DFT results

We ran r2SCAN+rVV10 on NbIrCo2 (space group P4/mmm, no. 123) (under biaxial strain of +0.8% in the (110) plane) and found that its V/N is 13 Å^3/atom. We ran DFT-PBEsol on TiCuAl6 (space group P4/mmm, no. 123) and found that its V/N is 15 Å^3/atom. When Y2VCu3 (space group R-3m, no. 166) is calculated with DFT-PBEsol, the V/N is 17 Å^3/atom. We ran PET-OMat-S (machine-learned potential) on InAlS3 (space group R3c, no. 161) (uniaxial [0001] strain of -1.5%) and found that its V/N is 20 Å^3/atom. We ran r2SCAN+D3(BJ)-ATM on AlB2-type ScB2 (space group P6/mmm, no. 191) and found that its V/N is 10 Å^3/atom. When it is measured, the volume is 10.08 Å³/atom (diffraction). When In3BN4 (space group P-43m, no. 215) is calculated with MACE-MPA-0 (machine-learned potential), the V/N is 13 Å^3/atom. When Hf3AgGa2 (space group P4/mmm, no. 123) is calculated with optB88-vdW, the V/N is 19 Å^3/atom. When HgZn5Te6 (space group P3m1) is calculated with DFT (r2SCAN), the V/N is 30 Å^3/atom. When SrPb4 (space group I4/mmm, no. 139) is calculated with DFT-PBEsol, the V/N is 34 Å^3/atom. When zinc-blende SiGe (space group F-43m, no. 216) (under biaxial strain of +1% in the (110) plane) is calculated with AM05, the V/N is 22 Å^3/atom. When GaS (space group R-3m) is calculated with rev-vdW-DF2, the V/N is 22 Å^3/atom. In experiments on GaS (P63/mmc), the volume is 21.57 Å³/atom (diffraction). When AlB4N5 (space group I-4m2, no. 119) is calculated with DFT (LDA), the V/N is 7 Å^3/atom. When BaSrO4 (space group Cmmm) (+0.5% biaxial strain in the (100) plane) is calculated with r2SCAN+D4, the V/N is 15 Å^3/atom. When MnNi2AuN (space group P4/mmm, no. 123) is calculated with MACE-MPA-0 (machine-learned potential), the V/N is 12 Å^3/atom. When Sr2SiF8 (space group C2/m, no. 12) (uniaxial [001] strain of +3%) is calculated with DFT (LDA), the V/N is 14 Å^3/atom. We ran HISS on AgZnVO4 (space group I-4, no. 82) (under biaxial strain of +1.6% in the (100) plane) and found that its V/N is 16 Å^3/atom. We ran DFT-PBEsol on Pb4GeSe3Te2 (space group R3m) and found that its V/N is 29 Å^3/atom. When NaLuPo2 (space group R-3m) is calculated with PET-MAD-S 1.6 (machine-learned potential), the V/N is 32 Å^3/atom. We ran MS0 on NaSbSe2 (space group R-3m, no. 166) and found that its V/N is 26 Å^3/atom. We ran PET-MAD-S 1.6 (machine-learned potential) on Pd9AlIn2 (space group Immm, no. 71) and found that its V/N is 16 Å^3/atom. When LiCuIn2Te2Se2 (space group Fmm2, no. 42) is calculated with hybrid DFT (HSE06), the V/N is 28 Å^3/atom. When MgHf2In (space group Fm-3m, no. 225) is calculated with DFT (r2SCAN), the V/N is 21 Å^3/atom. We ran DFT (r2SCAN) on AgTl2AlF6 (space group Fm-3m) and found that its V/N is 15 Å^3/atom. We ran N12-SX on Ca2MgNP (space group P4/mmm, no. 123) and found that its V/N is 18 Å^3/atom. We ran GFN1-xTB (tight binding) on Sn3Si5 (space group R3m) (at 8 GPa) and found that its V/N is 23 Å^3/atom. We ran CHGNet 0.3.0 (machine-learned potential) on Sc2GaN3 (space group Immm, no. 71) (under biaxial strain of -1.2% in the (001) plane) and found that its V/N is 11 Å^3/atom. When InGaSSe (space group P6_3mc, no. 186) is calculated with r2SCAN+D3(BJ)-ATM, the V/N is 26 Å^3/atom. When zinc-blende HgTe (uniaxial [111] strain of -1%) is calculated with hybrid DFT (HSE06), the V/N is 35 Å^3/atom. In the lab, unstrained HgTe (F-43m) shows a volume of 33.70 Å³/atom (diffraction). We ran PET-OMAD-S (machine-learned potential) on InGa5Bi6 (space group P3m1, no. 156) (under biaxial strain of -3% in the (0001) plane) and found that its V/N is 31 Å^3/atom. When GeS (space group P213) is calculated with DFT-PBEsol, the V/N is 19 Å^3/atom. As measured, GeS (Pnma) has a volume of 20.48 Å³/atom (diffraction). We ran MACE-MPA-0 (machine-learned potential) on Ti3SnH (space group Pm-3m, no. 221) and found that its V/N is 14 Å^3/atom. We ran MACE-MPA-0 (machine-learned potential) on SrHfPd2Al (space group I-4m2) and found that its V/N is 22 Å^3/atom.